compound, symmetry, case, theory, remark, result, experiment
trigonal S5SeTaV2, P3m1, -, rVV10, -, magnetic moment 0.20 μ_B/atom, -
rhombohedral Li4P2Sr, R-3m, -, v2-sregTM, -, calculated band gap 1.12 eV, -
K2GaInO4, P2/m, -, DFT (LDA), -, volume 12.8 Å^3/atom, -
orthorhombic GaLiSSe, I2_12_12_1, "(010) biaxial strain, ε = -1%", r2SCANh, -, volume 21.2 Å^3/atom, -
tetragonal ordered Ba0.5Ca0.5O, P4/mmm, -, DFT-HSE06, doubtful; without LO-TO splitting, highest phonon wavenumber at q = 0 (without LO–TO splitting) 357 cm⁻¹, -
rhombohedral cadmium chloride, R-3m, -, r2SCAN+D3(BJ), -, volume 24.8 Å^3/atom, -
monoclinic AlGaSe3, Cc, -, rMS-RPBEl, -, average electron effective mass 0.27 m_e, -
tetragonal CaCu2Zr, P4/mmm, -, DFT-PBEsol, -, elastic constant C33 133.2 GPa; elastic constant C44 30.87 GPa; direction-averaged Drude plasma frequency 4.068 eV; unscreened plasma energy in the basal plane 4.709 eV; direction-averaged ρλ 11.35 10⁻¹⁶ Ω m²; basal-plane ρλ 8.570 10⁻¹⁶ Ω m², -
tetragonal GePtSrZn2, I4mm, -, DFT-PBEsol, without LO-TO splitting, highest phonon wavenumber at q = 0 (without LO–TO splitting) 210 cm⁻¹, -
orthorhombic Fe6Hf2Sn3Ti, Immm, -, SCAN, doubtful: it includes the strain energy of another functional's geometry, mixing enthalpy with respect to Fm-3m TiFe2Sn and Fm-3m HfFe2Sn 5.928 meV per atom, -
ScBr3, R-3, -, SCAN+rVV10, -, volume 29.8 Å^3/atom, -
δ-gallium selenide, P6_3mc, -2% [11-20] uniaxial strain, DFT (LDA), -, calculated band gap 0.92 eV, "GaSe (P63mc): band gap = 2.3 eV (film, 3 layers, 77 K, scanning tunnelling spectroscopy)"
tetragonal AlRbTe2, I4/mcm, -, DFT-r2SCAN, -, volume 34.9 Å^3/atom, -
defect chalcopyrite cadmium thiogallate, I-4, -, PET-OMAD-S (machine-learned potential), -, volume 22.2 Å^3/atom, volume = 22.37 Å³/atom (diffraction)
monoclinic carbon dioxide, C2, "(001) biaxial strain, ε = -1%", DD-r2SCANH, -, calculated band gap 12.53 eV, -
tetragonal GaLi2Te4Tl, I-4, -, PET-OMAD-S+D3(BJ) (machine-learned potential), -, elastic constant C44 14.63 GPa; Voigt-Reuss-Hill Poisson ratio ν_VRH 0.345; polycrystalline longitudinal elastic wave velocity vl 2.833 km s⁻¹; polycrystalline shear wave velocity 1.377 km s⁻¹; θD from elastic constants 148.8 K, -
tetragonal CuIn3N2S2, P-4m2, -, optB88-vdW, doubtful: it includes the strain energy of another functional's geometry, formation energy -0.29 eV/atom, -
TaNbW6, P4/mmm, -, HISS, -, calculated band gap 0.00 eV, -
monoclinic Hg3Se4Te2Zn3, Cm, -, r2SCAN+D3(BJ), -, volume 27.5 Å^3/atom, -
BiPO4, Cmcm, -, PBE0, -, calculated minimum direct band gap 6.240 eV, -
orthorhombic Pd3Sc2Zr, Immm, -, DFT-r2SCAN, -, density of states within about 0.4 eV of the Fermi energy 0.553 states/eV per atom; highest Γ-point phonon frequency of the simulation cell 222.9 cm⁻¹, -
orthorhombic ordered In0.8Ga0.2P0.8Sb0.2, Imm2, at a pressure of 3 GPa, DFT-r2SCAN, -, volume 25.2 Å^3/atom, -
tetragonal Al2Cu2Ti, I4/mmm, -, DFT-r2SCAN, -, lattice constant a 3.014 Å; lattice parameter c 15.46 Å; ρ 5.414 g/cm³; mean NN distance 2.535 Å, -
trigonal Al4Ga2N5P, P3m1, "(11-20) in-plane biaxial strain of +2.25%, no out-of-plane cell relaxation", DFT-PBEsol, -, "density of states within about 0.4 eV of the Fermi energy 0.073 states/eV per atom; E(ε) − E(0) 14.32 meV per atom; average in-plane normal stress (+ tensile, − compressive) 7.987 GPa", -